First-principles data

Q: What does HSE06 hybrid DFT give for cubic Y₂₇SbN₂₆ (Fm3̄m)?
A: The ρ_calc is 5.89 g/cm^3 and the formation energy ΔE_cp relative to the most competing phases is 102 meV/atom.

Q: What does r2SCAN meta-GGA give for monoclinic Ca₁₁Al₁₄O₃₂ (C2)?
A: The magnetization M is 0.00 Bohr magnetons per atom.

Q: What does a hydrogen-like model (on r2SCAN+rVV10's band mass) give for zinc substituting for gallium (Zn_Ga) in monoclinic InGa₂As₃ (Cc) (remark: a hydrogen-like estimate)?
A: The ionization energy of the deepest defect level, measured from the nearer band edge is 0.02 eV and the Zn acceptor binding energy measured from the VBM is 0.02 eV.

Q: What does r2SCAN+rVV10 give for orthorhombic MnSI (Pmmn)?
A: The largest local moment is 3.85 μB, the magnetization is 0.59 T, the unsigned degree of spin polarisation at E_F is 100 % and the ferromagnetic stabilization energy relative to the lowest competing magnetic order is 12 meV per magnetic atom.

Task: estimate the r2SCAN meta-GGA result for interstitial Be in Zr3RuO (Cmcm).
Answer: binding energy (BE) of one additional Be atom -1.87 eV, V(host + one Be atom) − V(host) 10.8 Å3 and net cell magnetic moment change ΔM for one added Be atom 0.00 μB

Task: estimate the the study of adsorption in HSE06 (starting from r2SCAN+rVV10's structures) result for the (001) surface plane of monoclinic Ag₃BiSe₄ (C2/m) (remark: on one of two sides that nearly tie).
Answer: ΔE_O* (HSE06) 1.99 eV and oxygen adsorption energy minus sulfur adsorption energy with the HSE06 hybrid functional 1.83 eV

Q: What does r2SCAN meta-GGA give for phosphorus at an interstitial site (Pᵢ) in tetragonal FeGa₃ (P4₂/mnm)?
A: The binding energy (BE) of one additional P atom is -1.24 eV, the V(host + one P atom) − V(host) is 17.3 Å3 and the net cell magnetic moment change ΔM for one added P atom is 1 μB.

Task: estimate the r2SCAN meta-GGA result for potassium at an interstitial site (Kᵢ) in hexagonal Ba₃CaRu₂O₉ (P6₃/mmc).
Answer: binding energy (BE) of one additional K atom -2.03 eV, voltage on addition of one K atom -2.03 V, V(host + one K atom) − V(host) 30.2 Å3 and net cell magnetic moment change ΔM for one added K atom 1 μB

Q: What does r2SCAN meta-GGA give for hexagonal Hf₂GaC (P6₃/mmc)?
A: The atomic volume is 16.2 Å^3/atom.

Q: What does r2SCAN+rVV10 give for orthorhombic BaCaGa₄O₈ (Imm2)?
A: The shear modulus G is 46 GPa and the elastic modulus is 118 GPa.

Q: What does r2SCAN meta-GGA give for the (31-2) surface of Fe3Co7 (C2/m)?
A: The E_surf is 2.52 J m⁻².

Task: estimate the DFT (PBEsol) result for the (21-31) surface of Zr2VAl3 (R-3m).
Answer: workfunction 3.86 eV

Task: estimate the r2SCAN+rVV10 result for a neutral Te vacancy in DySbTe3 (R3m) (remark: 4f moments left out).
Answer: change in net magnetic moment per vacancy 0.00 μB

Q: What does r2SCAN meta-GGA give for the (001) surface plane of tetragonal Y₅AgTe₄ (I4/m)?
A: The non-dissociative H₂ adsorption energy with the r2SCAN functional is -0.22 eV.

Q: What does r2SCAN meta-GGA give for the (101̄7) surface plane of rhombohedral BaPb(BO₃)₂ (R3̄)?
A: The E_surf is 0.76 J m⁻².

Q: What does r2SCAN meta-GGA give for the (101̄) surface plane of monoclinic Zr₅NbC₆ (C2/m)?
A: The E_surf is 1.62 J m⁻².

Q: What does r2SCAN meta-GGA give for orthorhombic YAu₃ (Pmmn)?
A: The magnetization M is 0.00 Bohr magnetons per atom.

Q: What does r2SCAN meta-GGA give for the (102) surface plane of tetragonal TbNi₂P₂ (I4/mmm) (NM calculation)?
A: The workfunction is 4.23 eV.

Q: What does r2SCAN meta-GGA give for h-TmMnO₃ (remark: 4f levels left out)?
A: The computed E_g^dir is 1.02 eV.

Task: estimate the r2SCAN meta-GGA result for monoclinic Nb₁₆V₁₅O₇₆(SeO₄) (Cm).
Answer: atomic volume 16.5 Å^3/atom

Task: estimate the r2SCAN meta-GGA result for orthorhombic Y₃Ni₄P₄ (Immm) (remark: −0.64 eV on another face).
Answer: H adsorption energy (r2SCAN) -1.03 eV

Q: What does r2SCAN meta-GGA give for hexagonal Li₂IrSi₃ (P6₃/mmc)?
A: The magnetization M is 0.00 Bohr magnetons per atom.

Task: estimate the r2SCAN+rVV10 result for monoclinic Bi₃AsTe₆ (P2₁/m).
Answer: atomic volume 34.9 Å^3/atom

Q: What does HSE06 hybrid DFT give for NH4ScAs2O7 (P21/c)?
A: The computed E_g^dir is 6.01 eV, the computed band-gap energy (incl. SOC) is 5.95 eV, the ρ_calc is 3.00 g/cm^3 and the formation energy ΔE_cp relative to the most competing phases is 30 meV/atom.

Q: What does r2SCAN meta-GGA give for the (11-23) surface of Pd3Se2 (R32)?
A: The E_surf is 0.66 J m⁻².

Q: What does r2SCAN meta-GGA give for orthorhombic Ta₁₃Cr₃ (Amm2)?
A: The enthalpy of formation is 0.08 eV atom⁻¹.

Task: estimate the r2SCAN+U result for nitrogen at an interstitial site (Nᵢ) in distorted infinite-layer CaFeO₂.
Answer: binding energy (BE) of one additional N atom -2.68 eV, V(host + one N atom) − V(host) 7.4 Å3 and net cell magnetic moment change ΔM for one added N atom 1 μB

Task: estimate the r2SCAN meta-GGA result for the dilute limit of Cu doping in cementite-type Co₃C.
Answer: solution enthalpy ΔH_sol of copper 0.57 eV, Cu dissolution enthalpy under solute-saturated conditions 0.57 eV, Cu solute misfit volume ΔV 1.2 Å3 and change in heat of solution ΔH_sol on going from the elemental reference to saturation 0.00 eV

Experiment gives La3Ga5SnO14 (P321) a volume of 13.19 Å³/atom (diffraction).
Task: estimate the DFT (PBEsol) result for La3Ga5SnO14 (P321).
Answer: atomic volume 13.2 Å^3/atom

Q: What does r2SCAN+U+rVV10 give for the (202̄1) surface plane of trigonal Na₃MoCl₆ (P3̄1c)?
A: The E_surf is 0.30 J m⁻².

Task: estimate the an optimally tuned hybrid (PBE-based) result for triclinic SbPS₄ (P1̄).
Answer: short-range HFX fraction α_SR (tuned) 28.2 % and spatial spread of the Wannier orbital on which the hybrid functional is tuned 3.21 Å²

Task: estimate the HSE06 hybrid DFT result for tetragonal FeTiSbO₆ (P4₂nm).
Answer: computed bandgap energy 3.19 eV